Benchmark for low carnegieite (NaAlSiO4)

### Volume
| source | value | notes |
|---|---|---|
| DFT (r2SCAN) | 13.13 Å³/atom | calculated |
| r2SCAN+rVV10 | 12.92 Å³/atom | calculated |
| experiment | 13.26 Å³/atom | diffraction |